compound, symmetry, case, theory, remark, highest Γ-point phonon frequency [1/cm], measured
Cu2Ga2STe3, "C2, #5", "biaxial ε∥ = +1%, (001) plane", PBEsol, without LO-TO splitting, 297, -
chalcopyrite ZnSnAs2, "I-42d, #122", "biaxial ε∥ = -0.5%, (001) plane", optPBE-vdW, without LO-TO splitting, 224, -
Co2Zn2Ge, P-3m1, "-2.4% uniaxial strain along [11-20], other dimensions held", MACE-MPA-0 (machine-learned potential), without LO-TO splitting, 287, -
ordered AlP0.2Sb0.8, "R3m, #160", at 3 GPa, r2SCAN, without LO-TO splitting, 442, -
In7P2As2Sb3, R3m, +2.4% uniaxial strain along [0001], r2SCAN, without LO-TO splitting, 298, -
B3N2P, "I-4m2, #119", -, LDA, without LO-TO splitting, 1056, -
InAl3As2Sb2, "R3m, #160", lattice fixed to that of InAl3P2Sb2, r2SCAN, without LO-TO splitting, 383, -
Li2CdI4, P-42m, -, PBEsol, without LO-TO splitting, 316, -
RbMg2BO3Br2, "R32, #155", -, r2SCAN, without LO-TO splitting, 1263, -
SnSTe, I212121, -3% uniaxial strain along [100], SG4, without LO-TO splitting, 315, -
MgTiO3, "Cmc21, #36", -, MACE-MPA-0 (machine-learned potential), without LO-TO splitting, 713, "MgTiO3 (R-3): highest zone-centre phonon 714 cm⁻¹ (powder, 293 K, Raman spectroscopy)"
Cs2Pb2I2Cl3Br, "Amm2, #38", -, CAM-B3LYP, without LO-TO splitting, 213, -
VCoSi, "F-43m, #216", "biaxial ε∥ = +1.6%, (001) plane", r2SCAN, without LO-TO splitting, 375, -
21R-SiC, R3m, +1.2% uniaxial strain along [1-100], r2SCAN, without LO-TO splitting, 956, "unstrained SiC (3-layer polytype, F-43m): highest zone-centre phonon 795 cm⁻¹ (Raman)"
CaAlBiO, "P63mc, #186", -, SOGGA11, without LO-TO splitting, 763, -
Li2O, "Pnma, #62", "biaxial ε∥ = +1.2%, (001) plane", PBEsol, without LO-TO splitting, 660, "unstrained Li2O (antifluorite, Fm-3m): highest zone-centre phonon 520 cm⁻¹ (powder, Raman spectroscopy)"